{"compound": "Ti₄CN₃", "space_group": "Pm-3m, #221", "system": "at a pressure of 7.5 GPa", "method": "PET-MAD-S 1.6 (machine-learned potential)", "average volume per atom [Å³/atom]": 9.4}
{"compound": "alpha-cristobalite silicon dioxide", "space_group": "P4₁2₁2, #92", "method": "Vashishta (force field)", "average volume per atom [Å³/atom]": 13.5, "experiment": "volume 14.40 Å³/atom (338 K, diffraction)"}